Calculated properties

According to DFT-r2SCAN, LiAlO₂ (lithium aluminate) (P6₃mc) has an energy of formation of -2.9 eV/atom. When LiAlO2 (P41212) is measured, the formation enthalpy is -1190 kJ/mol (298 K, Kubaschewski's thermochemical tables). At the r2SCAN+rVV10 level, Bi₂LaI₅ (P2₁/m) shows an energy of formation of -1.0 eV/atom. According to r2SCANh, Al₆Mg₁₉O₂₈ (R-3m) has an energy of formation of -3.1 eV/atom. At the DFT-r2SCAN level, MnB₄ (manganese tetraboride) (P2₁/c) (nonmagnetic calculation) shows an energy of formation of -0.2 eV/atom. According to DFT-r2SCAN, LaPtCu (P-62m) has an energy of formation of -0.8 eV/atom. At the DFT-HSE06 level, LiSbSeS (Cc) shows an energy of formation of -0.7 eV/atom. According to DFT-r2SCAN, Cs2MgSi4 (F-43m) has an energy of formation of -0.1 eV/atom. At the DFT-r2SCAN level, Rb2SiAs2 (Ibam) shows an energy of formation of -0.6 eV/atom. At the DFT-r2SCAN level, Hf3Ti2Rh3 (P63/mcm) shows an energy of formation of -0.7 eV/atom. According to DFT-r2SCAN, CeMn2Ni3 (Cmmm) has an energy of formation of -0.2 eV/atom. According to DFT-r2SCAN, Mg2Co3O6 (C2/m) has an energy of formation of -1.8 eV/atom. According to DFT-r2SCAN, SnInS₂ (R-3m) has an energy of formation of -0.4 eV/atom. At the r2SCAN+rVV10 level, Cs2BeMn2S4 (P42/nnm) shows an energy of formation of -1.3 eV/atom. At the DFT-r2SCAN level, Ta₂TiB₄ (Immm) shows an energy of formation of -1.0 eV/atom. At the DFT-PBE level, Cr6GeSe (Pm-3) shows an energy of formation of 0.1 eV/atom. At the DFT-PBE level, CrMgLa₂O₆ (P2₁/c) shows an energy of formation of -2.9 eV/atom. At the DFT-PBE level, LiMgRh2B (P4/mbm) shows an energy of formation of -0.4 eV/atom. According to DFT-r2SCAN, Rb2MnFeS4 (C2) has an energy of formation of -1.1 eV/atom. According to DFT-r2SCAN, FePd3 (I4/mmm) has an energy of formation of -0.2 eV/atom. Experiment gives FePd3 (Pm-3m) a formation enthalpy of -63.99 kJ/mol, or -0.1658 eV/atom (high-temperature direct synthesis calorimetry). According to DFT-PBE, RbBSe₃ (Cc) has an energy of formation of -0.6 eV/atom. At the DFT-r2SCAN level, Cu₂AgLiSe₂ (P4mm) shows an energy of formation of -0.4 eV/atom. At the r2SCAN+U level, Mn₂O₅P (C2/c) shows an energy of formation of -2.3 eV/atom. According to rev-vdW-DF2, K2Ta3I6Cl3 (C2/m) has an energy of formation of -1.0 eV/atom. At the DFT-r2SCAN level, VSc₂MnO₆ (R3) shows an energy of formation of -3.1 eV/atom. At the DFT-r2SCAN level, Co₆MnSb (P-6m2) shows an energy of formation of 0.2 eV/atom. According to DFT-PBE, TaB (tantalum monoboride) (Fm-3m) has an energy of formation of -0.7 eV/atom. At the DFT-r2SCAN level, RbInGa2 (Imm2) shows an energy of formation of -0.2 eV/atom. At the r2SCAN+rVV10 level, FeAgCs₂Br₆ (P-3m1) shows an energy of formation of -1.2 eV/atom. At the r2SCAN+U level, RbFeO₂ (rubidium ferrite) (P4₁2₁2) shows an energy of formation of -1.8 eV/atom. According to DFT-r2SCAN, CoScB₄ (Cmmm) has an energy of formation of -0.6 eV/atom. According to r2SCAN+rVV10, TlTe₂ (Immm) has an energy of formation of -0.2 eV/atom. According to r2SCAN+U, PtNiO₃ (R3c) has an energy of formation of -0.9 eV/atom.